According to B3LYP, ZnCdS2 (#115) (remark: doubtful: it includes the strain energy of another functional's geometry) has an energy of mixing from CdS and ZnS in the F-43m structure of 18.03 meV/atom. At the PET-OMAD-S (machine-learned potential) level, Ga3PAsSb (#44) shows a lowest optical phonon at the zone centre (negative if imaginary) of 62.19 cm⁻¹. According to PET-MAD-S 1.6 (machine-learned potential), Ta2V3CN4 (#139) has a volume of 9.6 Å³/atom. At the TPSS level, the V_{K} (q = 0) defect in K2PdCl4 (#123) (28-site supercell) shows a calculated widest gap near the Fermi level of 1.681 eV and a calculated gap between filled and empty levels of 0.000 eV. As measured, undoped K2PdCl4 (P4/mmm) has an optical gap of 1.83 eV (single crystal, 8 K, optical absorption). At the LDA level, the (101) surface of Hf2Si (I4/mcm) (4.0 Å film) shows a mean distance to the nearest neighbour of 2.676 Å, a distance between the film's outermost nuclei of 2.462 Å and a shortest distance between two atoms of 2.619 Å. According to WC, the Ge_{Al} defect (site 2 of 3) in GaAlAs2 (#156) (8.33% Ge-doped) (remark: doubtful: the moment doesn't fit the electron count, so bands are partly filled on this k-mesh) has a net spin moment of the cell of 0.579 μB and a largest spin moment on one atom of 0.102 μB. At the PBE level, a 2D sheet of CdCl2-type CoCl2 (#166) (2 monolayers) shows an ionization energy of 6.15 eV. According to rev-vdW-DF2, a 2D sheet of TaMoAs2I2 (#8) (2 monolayers) (remark: doubtful) has a work function of 3.52 eV. According to LDA+SOC, AuAg2 (#164) (remark: doubtful) has a density of states within about 0.4 eV of the Fermi level of 0.280 states/eV per atom. At the PBE level, a (100) slab of CdSb2 (#33) (slab thickness = 22.7 Å) shows an electron affinity of 3.73 eV. According to MACE-MPA-0 (machine-learned potential), a neutral Ba vacancy (site 2 of 2) in Ba3ZrTi2O9 (P-3m1) (30-atom cell, from the pure elements) has a defect formation energy of 7.87 eV. According to HSEsol, LiCuO2 (#12) has a calculated band gap of 2.22 eV. At the r²SCAN level, a (100) slab of Mg5Se2Te3 (#12) (slab thickness = 9.2 Å) shows an electron affinity of 3.32 eV. At the WC level, a (110) slab of Pt3Cu (#47) (slab thickness = 4.5 Å) (remark: doubtful: it includes the strain energy of another functional's geometry) shows a surface energy of 2.06 J/m2. At the HSE06@PBE level, a (11-20) slab of HCdOCl (#186) (slab thickness = 9.1 Å) shows a calculated band gap of 4.40 eV. At the PBEsol level, the H_{i} (q = 0) defect in Pt2Sn3 (#194) (30-site supercell) shows a largest shift of a host atom of 0.176 Å.